Calculated properties

Within HSE06@PBE, a (001) slab of sodium magnesium fluoride (space group Pnma, no. 62) (8.0 Å thick) is found to have a calculated smallest direct gap of 8.041 eV.
Within HSE06@PBE, a freestanding sheet of molybdenum trioxide-II (2-layer) is found to have a calculated electronic band gap of 3.28 eV. In experiments on bulk MoO3 (orthorhombic alpha-MoO3, Pnma), the band gap is 3.2 eV.
Within optB86b-vdW, a freestanding sheet of WMoS4 (space group C2/m, no. 12) (1-layer slab) is found to have an EA of 4.17 eV.
TiNb2MoN4 (space group P-6m2, no. 187) was studied in PET-MAD-S 1.6 (machine-learned potential), where its isotropic shear modulus μ (Hill approximation) equals 200.4 GPa, its Hill Young's modulus EH equals 479.4 GPa, its elastic constant C11 equals 489.5 GPa, its elastic constant C12 equals 138.2 GPa, its elastic constant C13 equals 121.9 GPa and its elastic constant C33 equals 634.6 GPa.